Calculated properties

iron scandium selenide FeScSe3 [I41/amd] / r²SCAN+rVV10 / volume: 23.4 Å³ per atom
intermetallic Pt2CuIn [I4/mmm] / r²SCAN / volume: 15.4 Å³ per atom
BaBiCuF7 [Pc] / r²SCAN / volume: 14.8 Å³ per atom
intermetallic FeCoAg2 [P4/mmm] / r²SCAN / volume: 14.6 Å³ per atom
KMnFe4O8 [P21/c] / r²SCAN+U / volume: 12.3 Å³ per atom
lutetium iron oxide LuFeO3 [R3c] / r²SCAN+U / volume: 11.6 Å³ per atom; vs measured: LuFeO3 (Pnma): volume 10.94 Å³/atom (diffraction)
barium zinc oxide BaZn4O5 [Pca21] / r²SCAN / volume: 13.5 Å³ per atom
magnesium gallium molybdenum sulfide MgGa2MoS6 [C2/c] / r²SCAN / volume: 20.4 Å³ per atom
Ca2LaYMg2Ta2O12 [P1] / r²SCAN / volume: 12.1 Å³ per atom
BaLa3As3S [P63/mmc] / r²SCAN / volume: 30.2 Å³ per atom
K2CaSc2Te5 [R3m] / r²SCAN / volume: 33.0 Å³ per atom
bismuth gallium tin telluride Bi2GaSnTe6 [P-1] / r²SCAN+rVV10 / volume: 33.8 Å³ per atom
lanthanum palladium iridium oxide La2PdIrO6 [C2/m] / r²SCAN / volume: 13.5 Å³ per atom
yttrium tungsten nitride Y2WN4 [I4/mmm] / r²SCAN / volume: 13.1 Å³ per atom
yttrium titanium nitride Y2TiN2 [Cmm2] / r²SCAN / volume: 15.6 Å³ per atom
manganese titanium oxide Mn2TiO6 [P42/mnm] / HSE / volume: 9.5 Å³ per atom
scandium indium selenide ScInSe3 [P63mc] / r²SCAN+rVV10 / volume: 26.6 Å³ per atom
NiBBi [P-1] / r²SCAN+rVV10 / volume: 17.6 Å³ per atom
pilsenite (Bi4Te3) / r²SCAN+rVV10 / volume: 34.8 Å³ per atom; vs measured: volume 34.22 Å³/atom (diffraction)
ruthenium oxide Ru3O4 [Pmn21] / r²SCAN / volume: 11.1 Å³ per atom
intermetallic ScMoCrMn3 [P63mc], spin-unpolarized / r²SCAN / volume: 13.0 Å³ per atom
copper tantalum oxide Cu2TaO3 [Cmcm] / r²SCAN / volume: 12.9 Å³ per atom
ZrF2 [P63/mmc] / r²SCAN+rVV10 / volume: 13.5 Å³ per atom
TeO3 [Im-3] / r²SCAN / volume: 12.1 Å³ per atom; vs measured: TeO3 (R-3c): volume 11.27 Å³/atom (diffraction)
potassium strontium fluoride K3SrF5 [P21/m] / r²SCAN / volume: 18.0 Å³ per atom
intermetallic Mn2FeOs [P4/mmm] / r²SCAN / volume: 13.2 Å³ per atom
niobium vanadium nitride Nb2VN3 [P-3m1] / GGA-PBEsol / volume: 9.9 Å³ per atom
NiNbF8 [P21212] / r²SCAN+U+rVV10 / volume: 11.7 Å³ per atom
manganese aluminum silicide MnAlSi [I4mm] / r²SCAN / volume: 11.9 Å³ per atom
NbAsS5 [C2/m] / r²SCAN+rVV10 / volume: 22.1 Å³ per atom
niobium manganese boride NbMnB [P-62m] / r²SCAN / volume: 11.0 Å³ per atom
CrMn7BeAl3B8 [Pmm2] / r²SCAN / volume: 9.3 Å³ per atom